Computed values

## Ba3Mg2O12SrTe2 (R3m)
HSE results
electronic dielectric constant: 3.57
refractive index (RI): 1.89
Δn: 0.003
normal-incidence reflectance below the band gap: 0.095
electronic part of the polarisability (α_el): 29.1 Å³ per formula unit

## ZnMn3O7 (R-3)
HSE results
electronic dielectric constant: 5.68
refractive index (RI): 2.38
Δn: 0.752
normal-incidence reflectance below the band gap: 0.167
electronic part of the polarisability (α_el): 17.1 Å³ per formula unit

## B2CaO4(II)
r²SCAN results
electronic dielectric constant: 2.76
lattice contribution to the permittivity ε_latt: 4.41
refractive index (RI): 1.66
Δn: 0.084
normal-incidence reflectance below the band gap: 0.062
electronic part of the polarisability (α_el): 6.39 Å³ per formula unit

## AgB3BaS6 (Cc)
HSE results
electronic dielectric constant: 4.33
refractive index (RI): 2.08
Δn: 0.401
normal-incidence reflectance below the band gap: 0.123
electronic part of the polarisability (α_el): 31.5 Å³ per formula unit

## NiO6Pb2W (Fm-3m)
r²SCAN+U and HSE06 results
remark: has imaginary modes
electronic dielectric constant: 6.00
refractive index (RI): 2.45
Δn: 0.000
normal-incidence reflectance below the band gap: 0.177
electronic part of the polarisability (α_el): 18.8 Å³ per formula unit
frequency of the highest polar LO mode: 713 1/cm

## CrF6Ti (P-1)
r²SCAN+U and HSE06 results
electronic dielectric constant: 2.53
lattice contribution to the permittivity ε_latt: 3.44
refractive index (RI): 1.59
Δn: 0.059
normal-incidence reflectance below the band gap: 0.052
electronic part of the polarisability (α_el): 8.07 Å³ per formula unit

## Ni2In-type F2Sr (P63/mmc)
r²SCAN results
remark: has imaginary modes
electronic dielectric constant: 2.41
refractive index (RI): 1.55
Δn: 0.046
normal-incidence reflectance below the band gap: 0.047
electronic part of the polarisability (α_el): 3.20 Å³ per formula unit
frequency of the highest polar LO mode: 455 1/cm
experiment: F2Sr (Fm-3m): refractive index 1.438 (at 538 nm); F2Sr (fluorite, Fm-3m): electronic permittivity 2.07, zone-centre LO phonon 391 cm⁻¹ (single crystal, infrared)

## CuO (P42/mmc)
r²SCAN and PBEsol+U results
electronic dielectric constant: 8.49
lattice contribution to the permittivity ε_latt: 2.30
refractive index (RI): 2.91
Δn: 0.505
normal-incidence reflectance below the band gap: 0.239
electronic part of the polarisability (α_el): 3.67 Å³ per formula unit
experiment: CuO (C2/c): electronic permittivity 6.45 (polycrystal, ellipsometry); CuO (tenorite, C2/c): refractive index 2.63 (at 589 nm), size of the birefringence 0.54 (single crystal)